Simulation summary

Crystal & Symmetry & Theory & Mean atomic volume [A^3/atom] & measured \\
\hline
LiAlAsCl$_7$ & P6$_3$mc & r2SCAN+D4 & 29.1 & - \\
Ir$_3$B$_2$ & P6$_3$/mmc & r²SCAN & 11.7 & - \\
Ti4N & C2/m & r²SCAN & 14.5 & - \\
U$_2$IrC$_2$ & I4/mmm & PBE & 15.1 & volume = 15.12 Å³/atom (diffraction) \\
K$_2$MnTiBr$_6$ & Pmc2$_1$ & r2SCAN+U+rVV10 & 29.9 & - \\
Sc$_2$Hf$_5$O$_{13}$ & P1 & r²SCAN & 11.3 & - \\
NaTl$_3$ & Pm$\bar{3}$m & r²SCAN & 28.0 & - \\
AgAsS$_2$ & R$\bar{3}$m & PBE & 19.3 & AgAsS2 (R-3): volume = 21.44 Å³/atom (diffraction) \\
WCoSi & Pnma & r2SCAN+rVV10 & 12.3 & - \\
BaTaS$_3$ & P6$_3$/mmc & r²SCAN & 23.7 & volume = 23.31 Å³/atom (diffraction) \\
TiMnPt & P4/nmm & r²SCAN & 15.3 & - \\
RbLiCrO$_4$ & P6$_3$ & r2SCAN+rVV10 & 16.0 & volume = 16.92 Å³/atom (diffraction) \\
KSnCl$_3$ & Pnma & r2SCAN+rVV10 & 27.5 & - \\
LaMnZnGe2 & I-4m2 & r²SCAN & 19.7 & - \\
Mn3O4(OH)4 & R3m & r2SCAN+U & 8.9 & - \\
KNbF$_6$ & Fm$\bar{3}$m & r²SCAN & 23.5 & KNbF6 (P-4c2): volume = 16.85 Å³/atom (diffraction) \\
CsFe$_3$(SeO$_3$)$_2$F$_6$ & P$\bar{3}$m1 & r2SCAN+U & 15.3 & - \\
CsPaS3 & P63/mmc & r2SCAN+rVV10 & 32.8 & - \\
ThAsSe & P4/nmm & r²SCAN & 24.4 & - \\
Bi$_2$Th$_3$Te$_5$ & I$\bar{4}$3m & r2SCAN+rVV10 & 33.4 & - \\
Be$_2$SiO$_4$ & I$\bar{4}$2d & PBE & 8.3 & Be2SiO4 (R-3): volume = 8.85 Å³/atom (diffraction) \\
GaTeI & P3m1 & r2SCAN+rVV10 & 34.8 & - \\
CsRbTl$_2$F$_4$ & I4/mmm & r²SCAN & 20.5 & - \\
CoMnS$_2$ & P$\bar{3}$m1 & r²SCAN & 15.8 & - \\